Calculated properties

formula  space group  system  method  remark  result  measured
B19 IrMo  -  -  r²SCAN  -  average volume per atom 14.7 Å3/atom  volume = 14.64 Å³/atom (diffraction)
HgSrS2  R-3m, no. 166  -  HSEsol  -  calculated E_g 3.19 eV  -
Al2AgPr  R-3m, no. 166  -  r²SCAN  -  average volume per atom 20.8 Å3/atom  -
Cr3ScMg2S8  R-3m, no. 166  -  r²SCAN  the magnetic order is undecided  magnetic moment per atom 0.64 Bohr magnetons per atom  -
cobalt zirconium hexafluoride  R-3, no. 148  -  r2SCAN+rVV10  -  bulk modulus K 22 GPa  -
AlPd3  Pm-3m, no. 221  -  r²SCAN  -  D_calc 9.91 g/cm³; energy of cohesion 4.57 eV/atom; D(E_F) 0.739 per eV per atom  -
Hf5Ge2Si2  Pnma, no. 62  (010) surface  r²SCAN  on (010), with the saddle 0.90 eV below the gas  r2SCAN activation energy for H2O dissociation from the gas phase 0.00 eV  -
LiZrGa2  P4/mmm  (100) surface  r²SCAN  -  surface formation energy 1.29 J/m^2  -
GaBiO3  R3c, no. 161  -  HSE06  -  calculated E_g 4.25 eV  -
Pb3La6N2  I4/mmm, no. 139  neutral V_{N}, N-rich  r²SCAN  -  E_form 3.17 eV  -
TaMo  Cmmm  -  r²SCAN  -  magnetic moment per atom 0.00 Bohr magnetons per atom  -
InBiS2  R-3m, no. 166  -  r²SCAN  -  D_calc 6.13 g/cm³; decomposition energy (negative if stable) 168 meV atom⁻¹; energy of cohesion 3.04 eV/atom; D(E_F) 0.00 per eV per atom  -